DFT results

ScGa2Al3N6 [C2/m] was studied in PBEsol, where its harmonic mean of the directional hole effective masses equals 0.634 m₀, its modulus of rigidity (Hill average) equals 167.5 GPa, its Young's modulus (Voigt–Reuss–Hill average) equals 407.4 GPa, its highest Γ-point phonon frequency of the simulation cell equals 705.1 cm⁻¹ and its mixing energy relative to ScAlN2 and GaAlN2 in the R-3m structure equals 5.704 meV per atom.
Within PBEsol, a Sb dopant on a Ge site (6-fold site) in Ge2SiN4 [Imma] (1/8 substitution) is found to have a substitution energy E_sub of 3.44 eV.
A B dopant on a C site (next to 3 Ge and 1 Si) in GeSi3C [P1] (1/6 substitution) was studied in r²SCAN (remark: doubtful: it includes the strain energy of another functional's geometry), where its substitution energy E_sub equals -0.60 eV.
Within PBE, ordered Sc0.5In0.5N [P4/mmm] is found to have a bulk modulus B0 of 179 GPa.
an ordered GaP0.2As0.8(11-20) slab [R3m] (slab thickness = 6.0 Å) was studied in r²SCAN, where its calculated Eg^dir equals 0.880 eV. In experiments on bulk GaP0.2As0.8 (alloy, F-43m), the band gap is 1.62 eV (300 K).
A 2D form of copper(II) bromide (CuBr2) [C2/m] (1 monolayer) was studied in PBE+D3(BJ), where its workfunction equals 5.96 eV.
Within r2SCAN+D3(BJ), bismuth telluroiodide (BiTeI) [P63mc] is found to have an effective mass of electrons of 0.36 m₀.
Within PBE, a RuB2-type osmium diboride(100) slab (slab thickness = 5.8 Å) is found to have a mean NN distance of 1.869 angstrom, a slab thickness d between the centres of the outermost atoms of 4.192 angstrom and a minimum nearest-neighbour distance of 1.706 angstrom.
a CaHfNP(11-20) slab [R3m] (slab thickness = 5.3 Å) was studied in PET-OMat-S (machine-learned potential), where its surface energy equals 1.04 J m-2.
Within LDA, a L10 NiZn(110) slab [P4/mmm] (slab thickness = 7.7 Å) is found to have a workfunction of 4.37 eV.
Within PBE, a Ga dopant on a Si site (site 2 of 2) in ordered Hf0.5Zr0.5SiO4 [I-4m2] (1/6 substitution) (remark: doubtful: it includes the strain energy of another functional's geometry) is found to have a substitution energy E_sub of 5.84 eV.
Within PET-OMat-S (machine-learned potential), GST (Ge2Sb2Te5) [P-1] is found to have an average volume per atom of 32.1 Å^3/atom.
a B1 hafnium carbide(001) slab (slab thickness = 9.3 Å) was studied in rVV10, where its workfunction equals 4.20 eV. When HfC (Fm-3m) is measured, the work function is 3.4 eV.
Within PET-OMat-S (machine-learned potential), a neutral In vacancy in ordered In0.75Ga0.25As [P-43m] (32-atom cell, chemical potentials of the pure elements) is found to have an E_form of 2.93 eV.
CsRb3Ga4S8 [C2] was studied in PET-OMat-S (machine-learned potential), where its average volume per atom equals 31.2 Å^3/atom.
The (100) surface of Pb2Be2MgS5 [C2/m] (19.3 Å film) was studied in PBEsol, where its CBM depth below vacuum equals 5.01 eV.